Calculated properties

Compound  Symmetry  Case  Method  Result  experiment
simple cubic antimony  -  -  SCAN  V/N 29 Å³ per atom  volume 31.55 Å³/atom (diffraction)
SnGeO4  Cc  -  HSE06@PBE  calculated energy gap 4.3 eV  -
SmLaRh2Pt2  Imm2  +3% biaxial strain in the (001) plane, other dimensions held  DFT-PBEsol  magnetic moment per atom 1.0 μB per atom  -
InAlP2  P3m1  -  GW (G0W0 from PBEsol)  calculated energy gap 2.1 eV  In0.5Al0.5P (zincblende random alloy, F-43m): smallest direct gap 2.6 eV (film, low-temperature optical absorption)
Ba3SnTi2O9  Cmmm  -  rigid-ion Morse (force field)  G_Hill 89.31 GPa; VRH Young's modulus 225.8 GPa; νH 0.264; speed of sound (longitudinal, polycrystalline) 6.572 km s⁻¹; polycrystalline transverse sound velocity 3.721 km s⁻¹; Debye temperature from elastic constants 521.0 K  -
Al2PSb  P-4m2  -  DFT-PBE  mass density 3.406 g cm⁻³; average nearest-neighbor distance 2.494 angstrom; cell length a 4.142 angstrom; length of lattice vector c 5.872 angstrom; Al-site bond length averaged over the 4 nearest neighbours 2.542 angstrom  -
LiAsCr4O8  I-4m2  +0.5% biaxial strain in the (001) plane  DFT-PBEsol  length of lattice vector c 8.101 angstrom; mass density 4.761 g cm⁻³; average nearest-neighbor distance 1.977 angstrom; shortest Li–neighbor distance in the first coordination shell 1.986 angstrom; longest Li bond length in the first coordination shell 1.987 angstrom; strain perpendicular to the (001) plane -0.837 %  -
Sr2HfTiO6  Amm2  under uniaxial strain of +1.2% in the [100] direction  MACE-MPA-0 (machine-learned potential)  V/N 14 Å³ per atom  -